Within PET-OMat-S (machine-learned potential), Ba2AuAg3Ge4 [P-4m2] (3 GPa) is found to have an atomic volume of 23 Å³/atom.
Within HSE06 hybrid DFT, Sr2NbN3 [C2/c] ((001)-plane biaxial strain: +2%) is found to have an atomic volume of 18 Å³/atom.
Pb6CdS7 [I4/mmm] was studied in r2SCAN meta-GGA, where its atomic volume equals 26 Å³/atom.
Within PET-MAD-S 1.6 (machine-learned potential), AgCuZnSiTe4 [I-4] is found to have an atomic volume of 28 Å³/atom.
Within DFT (PBEsol), W2Rh2CoAl5 [P1] (Cm order) is found to have an atomic volume of 14 Å³/atom.
Experiment gives Se (R-3) a volume of 27.51 Å³/atom (diffraction). Within r2SCAN+D3(BJ), cyclohexaselenium (Se) is found to have an atomic volume of 27 Å³/atom.
TiMoTaC3 [C2/m] was studied in r2SCAN meta-GGA, where its atomic volume equals 11 Å³/atom.
K2LiAg3V2O8 [P-4] ((001)-plane biaxial strain: +2%) was studied in PET-OMat-S+D3(BJ) (machine-learned potential), where its atomic volume equals 15 Å³/atom.
Within r2SCAN+rVV10, W3MoS8 [Imm2] is found to have an atomic volume of 18 Å³/atom.
Mo2WGa3O12 [C2/m] was studied in SevenNet-l3i5 (machine-learned potential), where its atomic volume equals 11 Å³/atom.
Mo2S2SeTe [P2_1/m] was studied in PET-OMat-S (machine-learned potential) (remark: doubtful: it relaxed to a cell whose proportions differ from the given one's by over 8%), where its atomic volume equals 24 Å³/atom.
SrMnSb [P4/nmm] (4.5 GPa) was studied in SevenNet-l3i5 (machine-learned potential), where its atomic volume equals 24 Å³/atom.
Within DFT (PBEsol), La2Ag3AlSn4 [P-4m2] is found to have an atomic volume of 24 Å³/atom.
Within DFT (PBEsol), Zr2IrCo [R-3m] is found to have an atomic volume of 17 Å³/atom.
Within PET-MAD-S 1.6 (machine-learned potential), In2Bi3Sb [P-6m2] (uniaxial strain ∥ [0001]: -4.5%) is found to have an atomic volume of 30 Å³/atom.
In the lab, unstrained TiPt (Pm-3m) shows a volume of 16.26 Å³/atom (diffraction). B19 TiPt ((100)-plane biaxial strain: -2%) was studied in r2SCAN meta-GGA, where its atomic volume equals 15 Å³/atom.